Simulation summary

ordered CdS0.5Se0.5 (Cm) by Stillinger-Weber (force field) => average volume per atom 26 Å3/atom
ordered Ge0.75Si0.25 (P63mc) by r2SCAN => average volume per atom 22 Å3/atom
rhenium molybdenum oxide ReMoO6 (P4/mmm), -1% uniaxial strain parallel to [100] by MACE-MPA-0 (machine-learned potential) => average volume per atom 14 Å3/atom
SrHfO3 (strontium hafnate) (P4/mbm), -1.5% uniaxial strain parallel to [110] by CHGNet 0.3.0+D3(BJ) (machine-learned potential) => average volume per atom 14 Å3/atom
indium aluminum arsenide In6AlAs7 (R3m) by PBE => average volume per atom 29 Å3/atom
fluorite-type copper dialuminide by PET-MAD-S 1.6 (machine-learned potential) => average volume per atom 16 Å3/atom [experimental value: CuAl2 (I4/mcm): volume 14.96 Å³/atom (diffraction)]
europium scandium oxide EuSc2O4 (Pnma) by PBE+U => average volume per atom 13 Å3/atom
zinc-blende Si0.5Ge0.5 (F-43m) by PBEsol => average volume per atom 21 Å3/atom
RuNi3Cu2Al4 (P3m1) by PBE => average volume per atom 14 Å3/atom
BiCdPRu (R3m) by SevenNet-0 (machine-learned potential) (remark: doubtful: it relaxed to a cell whose proportions differ from the given one's by over 8%) => average volume per atom 23 Å3/atom
CGeSn2 (P-4m2), at p = 6 GPa by PBEsol => average volume per atom 20 Å3/atom
LuO7Si2Y (C2), +1.5% uniaxial strain parallel to [010] by PBEsol => average volume per atom 13 Å3/atom
alpha-boron suboxide, -3% uniaxial strain parallel to [0001] by PBEsol => average volume per atom 7 Å3/atom [experimental value: unstrained B6O (R-3m): volume 7.37 Å³/atom (diffraction)]
rubidium beryllium iron fluoride RbBe3FeF9 (P1) by PBE+U => average volume per atom 14 Å3/atom
Zr2GeSiS2 (P-4m2), -0.8% biaxial strain in the (001) plane by PBEsol => average volume per atom 17 Å3/atom
C3Ge4Pb (P3m1) by PET-OMAD-S (machine-learned potential) => average volume per atom 16 Å3/atom